Calculated properties

With r2SCAN+rVV10, we obtain for monoclinic InTe5 (space group No. 8) an absorption cross section per particle volume (C_abs/V) for a small sphere immersed in water, 400 to 700 nm of 9.9 μm²/μm³ and an absorption cross section per particle volume (C_abs/V) for a small sphere immersed in water, 700 to 1350 nm of 2.4 μm²/μm³.
Calculations on tetragonal Pd9AuGa2 (space group No. 123) with DFT (r2SCAN) yield a N(EF) including spin-orbit coupling of 0.70 per eV per atom.
Calculations on Ba4PbTi3O12 (space group Im-3m) with DFT (r2SCAN) yield a minimum Ti–O interatomic distance of 1.93 Å, a minimum Pb–O interatomic distance of 2.14 Å and a minimum Ba–O interatomic distance of 2.87 Å.
Calculations on Tl3AgBe2F8 (space group P-3m1) with DFT (r2SCAN) yield a F 2p electron count per atom (filled states) of 5.6 and a VBM-referenced center of mass of the occupied F 2p partial DOS of -3.18 eV.
With r2SCAN+rVV10, we obtain for trigonal RbKReBr6 (space group No. 163) a Rb-site Vzz of 2.67 ×10²¹ V/m², a Rb quadrupolar asymmetry parameter ηQ of 0.00, an absolute value of eQV_zz/h at the rubidium nucleus of 8.63 MHz, a Rb NQR frequency ν_NQR (highest line) of 4.32 MHz, a K-site Vzz of 0.84 ×10²¹ V/m² and a K quadrupolar asymmetry parameter ηQ of 0.00.
Calculations on hexagonal ordered Sc1.5In0.5N (space group No. 194) with hybrid DFT (HSE06) yield a calculated band-gap energy (incl. SOC) of 0.00 eV.
With DFT (r2SCAN), we obtain for tetragonal ErCu2Ge2 (space group No. 139) a Re(ε) at 633 nm of -1.9 and an imaginary part of the dielectric function at 633 nm of 16.
Calculations on orthorhombic MgPd3Ag2 (space group No. 65) with DFT (r2SCAN) yield an interband contribution to ε2 at 0.5 eV of 21, an interband contribution to ε2 at 0.75 eV of 25, an interband contribution to ε2 at 1 eV of 26, an interband contribution to ε2 at 1.25 eV of 24, an interband contribution to ε2 at 1.5 eV of 22 and an interband contribution to ε2 at 2 eV of 16.
With r2SCAN+rVV10, we obtain for orthorhombic Y2SbSe (space group No. 59) an interband contribution to ε2 at 0.5 eV of 13, an interband contribution to ε2 at 0.75 eV of 3.5, an interband contribution to ε2 at 1 eV of 1.8, an interband contribution to ε2 at 1.25 eV of 1.8, an interband contribution to ε2 at 1.5 eV of 2.1 and an interband contribution to ε2 at 2 eV of 4.0.
Calculations on LuSc(BO3)2 (space group R-3) with DFT (r2SCAN) yield a minimum B–O interatomic distance of 1.38 Å, a minimum Sc–O interatomic distance of 2.12 Å and a minimum Lu–O interatomic distance of 2.24 Å.
With r2SCAN+rVV10, we obtain for IrBr2F2 (space group Cmmm) an E_f of -1.0 eV/atom.
Calculations on orthorhombic VCrNiIr (space group No. 47) with DFT (r2SCAN) yield a Re(ε) at 633 nm of 7.4 and an imaginary part of the dielectric function at 633 nm of 43.
With r2SCAN+rVV10, we obtain for orthorhombic CaAgPaS4 (space group No. 74) an E_f of -1.6 eV/atom.
With DFT (r2SCAN), we obtain for orthorhombic Y3Ru3Ga8 (space group No. 71) an interband contribution to ε2 at 3 eV of 16 and an interband contribution to ε2 at 5 eV of 10.
Calculations on tetragonal Pd2ZnIn (space group No. 123) with DFT (r2SCAN) yield an In 5p electron count per atom (filled states) of 2.3 and an occupied In 5p band centre relative to EF of -3.92 eV.
With DFT (r2SCAN), we obtain for tetragonal Mg8In (space group No. 139) an E_f of 0.0 eV/atom.
With DFT (r2SCAN), we obtain for monoclinic CsKNaH3 (space group No. 11) an electron effective mass me* at 4° from c of 0.51 m_0, an electron effective mass me* along the b direction of 0.63 m_0 and an electron effective mass at 4° from the normal to the bc plane of 0.79 m_0.
With r2SCAN + SOC, we obtain for C11H8Br2 (space group P21) a spin splitting of the valence band of 19 meV and a spin splitting ΔCB of 0.00 meV.
Calculations on tetragonal Cu2NbAl (space group No. 123) with DFT (r2SCAN) yield a bulk elastic modulus of 160 GPa.
With DFT (r2SCAN), we obtain for monoclinic Rh8Pt3 (space group No. 12) a Re(ε) at 633 nm of -35 and an imaginary part of the dielectric function at 633 nm of 30.
With r2SCAN+rVV10, we obtain for monoclinic AgCd3Cl8 (space group No. 12) an effective hole mass parallel to b of 1.3 m_0 and a c-axis hole mass mh,c of 1.5 m_0.
With DFT (r2SCAN), we obtain for orthorhombic Sc3Mg3Ag2 (space group No. 47) an unscreened plasma energy of the conduction electrons of 3.72 eV, a lowest unscreened intraband plasma energy over electric-field directions of 3.42 eV, a lowest plasmon frequency of 11.65 eV, a plasmonic quality factor −ε1/ε2 at 633 nm of 0.30, a fraction of incident sunlight absorbed by an opaque specimen of 41 % and a visible light transmittance of a 10 nm film of 35 %.
With DFT (r2SCAN), we obtain for hexagonal close-packed Na an ωp of 6.07 eV, an rms band velocity at the Fermi level of 10.9 ×10⁵ m/s, a ρ0λ product of 14.4 ×10⁻¹⁶ Ω m², a smallest principal plasma frequency of 5.93 eV, a max. plasma freq. of 6.14 eV and a ρ0λ along the best axis of 14.1 ×10⁻¹⁶ Ω m². As measured, Na (Im-3m) has a plasma energy of 5.7 eV (Drude fit to optical data).
Calculations on tetragonal Ba2MnTaO6 (space group No. 139) with r2SCAN+U shifted to the HSE06 gap yield a refractive index n (λ → ∞) of 2.12, an ε_inf of 4.50, a refractive index n (λ = 589 nm) of 2.19, a birefringence in the long-wavelength limit of 0.132, a birefringence Δn at 589 nm of 0.169 and a lowest photon energy with direct absorption coefficient α_dir ≥ 1 μm⁻¹ of 3.00 eV.
With DFT (r2SCAN), we obtain for rhombohedral Ag6SeF12 (space group No. 148) a mean atoms-in-molecules (AIM) basin volume for Ag of 18.4 Å³, a mean atoms-in-molecules (AIM) basin volume for Se of 9.5 Å³ and a mean atoms-in-molecules (AIM) basin volume for F of 13.7 Å³.
With DFT (r2SCAN), we obtain for monoclinic Li4RhSbO6 (space group No. 5) a conduction-band density-of-states effective mass of 7.1 m_0, an effective density of states for electrons at T = 300 K of 4.7e+20 cm^-3, an energy separation to the next conduction band of 0.15 eV, an effective mass (holes) of 5.6 m_0, a hole DOS effective mass of 9.6 m_0 and an effective density of states for holes at T = 300 K of 7.5e+20 cm^-3.
With r2SCAN+rVV10, we obtain for trigonal MnSbTe (space group No. 156) a magnetic moment of 0.0 Bohr magnetons per atom.
With DFT (r2SCAN), we obtain for triclinic V6ZnGa2 (space group No. 2) a V-3d N(EF) per eV per V atom of 0.68, a Zn-3d N(EF) per eV per Zn atom of 0.020, a Ga-4s N(EF) per eV per Ga atom of 0.014 and a Ga-4p N(EF) per eV per Ga atom of 0.12.
With r2SCAN + SOC, we obtain for C18H26N4O10S2 (space group P-1) a spin splitting of the valence band of 0.00 meV, a VB spin-splitting coefficient α of 0.00 eV Å, a spin splitting ΔCB of 0.00 meV and a linear spin-splitting coefficient of the conduction band of 0.00 eV Å.
Calculations on hexagonal RbZn4SbO7 (space group No. 186) with r2SCAN shifted to the HSE06 gap yield an ordinary-ray index of refraction at a wavelength of 589 nm of 1.98 and a refractive index n in the crystallographic c direction at λ = 589 nm of 1.99.
With r2SCAN+rVV10, we obtain for LiZn2InTe4 (space group I-42m) an E_f of -0.6 eV/atom.
Calculations on cubic MgZrFe4 (space group No. 216) with DFT (r2SCAN) yield a Zr-4d N(EF) per eV per Zr atom of 0.89 and a Fe-3d N(EF) per eV per Fe atom of 1.13.